When L12 FePd₃ is calculated with vdW-DF2, the formation energy is -0.07 eV per atom. When FePd3 (Pm-3m) is measured, the formation enthalpy is -63.99 kJ/mol (high-temperature direct synthesis calorimetry).

When PbTaSe₂ (P6̄m2) is calculated with revPBE, the formation energy is -0.61 eV per atom.

We ran r2SCAN0 on L12 Zr₃Al and found that its formation energy is -0.28 eV per atom.

We ran HSE on B2 LaMg (Pm3̄m) and found that its formation energy is -0.17 eV per atom. When it is measured, the formation enthalpy is -4.3 kcal/mol (298 K).